LiMgP (space group F-43m, No. 216), lattice fixed to that of LiMgAs; HSE; calculated direct gap E_g,dir: 2.785 eV
Cd2OS (space group Cm, No. 8); GW (G0W0@r²SCAN); calculated direct gap E_g,dir: 1.109 eV
CsPbSbBr6 (space group P312); r²SCAN0; calculated direct gap E_g,dir: 4.385 eV
GaAl3P3Sb (space group Cm, No. 8); HISS; calculated direct gap E_g,dir: 1.398 eV; directional harmonic mean hole mass ⟨1/m_h*⟩⁻¹: 0.324 m_e; G_VRH: 48.59 GPa; polycrystalline Young's modulus (Hill): 121.9 GPa; ν (Hill average): 0.254; empirical-model Hv: 7.338 GPa
CdGaAlSSe3 (space group P1), +2% biaxial strain in the (001) plane; HSE; calculated direct gap E_g,dir: 2.829 eV; energy relative to the unstrained structure: 2.706 meV per atom; mean in-plane stress (negative in compression): 0.833 GPa
hexagonal antiperovskite Ba3NBi, lattice fixed to that of Ba3NSb; HSE; calculated direct gap E_g,dir: 1.438 eV
ScIn3GaN5 (space group R3m, No. 160); LDA; calculated direct gap E_g,dir: 0.492 eV
lanthanum niobate (space group I4_1/a, No. 88), +1.6% biaxial (001) strain at constant perpendicular cell length; HSE; calculated direct gap E_g,dir: 5.864 eV; energy relative to the unstrained structure: 6.711 meV per atom; mean in-plane stress (negative in compression): 4.566 GPa; vs lab value: unstrained LaNbO4 (monoclinic fergusonite, C2/c): band gap 4.35 eV (powder, UV-vis diffuse reflectance)
MgZn6Se5Te2 (space group R3m, No. 160); r²SCAN; calculated direct gap E_g,dir: 0.796 eV
Al4N2PAs (space group I-4); GGA-PBEsol; calculated direct gap E_g,dir: 1.397 eV
MgCdHg3S5 (space group R3m), -1.5% biaxial strain in the (10-10) plane; r²SCAN+SOC; calculated direct gap E_g,dir: 0.482 eV
PbCd2SeTe2 (space group Cm); LDA; calculated direct gap E_g,dir: 1.412 eV
stannite Cu2ZnSiTe4 (space group I-42m, No. 121), at 3 GPa; GW (G0W0@HSE06); calculated direct gap E_g,dir: 1.343 eV; vs lab value: Cu2ZnSiTe4 (tetragonal, I-42m) at ambient pressure: band gap 1.47 eV
K2BeO2 (space group I4/mmm); evGW@r²SCAN; calculated direct gap E_g,dir: 6.212 eV
CsRbLa2O4 (space group P-6m2, No. 187); HISS; calculated direct gap E_g,dir: 5.146 eV
SrGeSSe (space group P4/mmm); LDA; calculated direct gap E_g,dir: 0.523 eV
CsK3AuCl3 (space group Pm-3m, No. 221), biaxial ε_∥ = +1.5%, (111) plane; HSE; calculated direct gap E_g,dir: 4.658 eV
MgCdSSe (space group P3m1, No. 156), biaxial ε_∥ = +2%, (0001) plane; HSE; calculated direct gap E_g,dir: 2.303 eV
Mg6ZnO7 (space group R-3m, No. 166); HSE; calculated direct gap E_g,dir: 5.399 eV
LiZn2ScSe4 (space group I-42m, No. 121); optB88-vdW; calculated direct gap E_g,dir: 2.130 eV
α-Bi2SeO5; HSE12+SOC; calculated direct gap E_g,dir: 4.123 eV
CsLiZnTe2 (space group P3m1, No. 156); CAM-B3LYP; calculated direct gap E_g,dir: 4.063 eV
Sr3Ga3Ge2SbO14 (space group P321, No. 150), +3% biaxial (0001) strain at constant perpendicular cell length; evGW@r²SCAN; calculated direct gap E_g,dir: 5.990 eV
Cu6SnWSe4S4 (space group Imm2, No. 44); HSE; calculated direct gap E_g,dir: 1.370 eV
wurtzite beryllium sulfide; GGA-PBEsol; calculated direct gap E_g,dir: 5.020 eV
Ba3PdO4 (space group I4/mmm, No. 139); r²SCAN; calculated direct gap E_g,dir: 2.525 eV
BaCaZnTe3 (space group Cmcm, No. 63), applied [001]–[100] shear of +4.5%; mBJ; calculated direct gap E_g,dir: 2.170 eV
CaC2N2Se2 (space group C2/c, No. 15); HSE; calculated direct gap E_g,dir: 4.158 eV
AuBS2 (space group P21); SCAN0; calculated direct gap E_g,dir: 2.372 eV
Ga2AlBN4 (space group P-42m, No. 111), +1.5% biaxial (001) strain at constant perpendicular cell length; HSE; calculated direct gap E_g,dir: 4.068 eV
In4HfO8 (space group C2/m, No. 12); optB86b-vdW; calculated direct gap E_g,dir: 1.661 eV
Sr3OSe2 (space group P-3m1, No. 164); GGA-PBEsol; calculated direct gap E_g,dir: 2.408 eV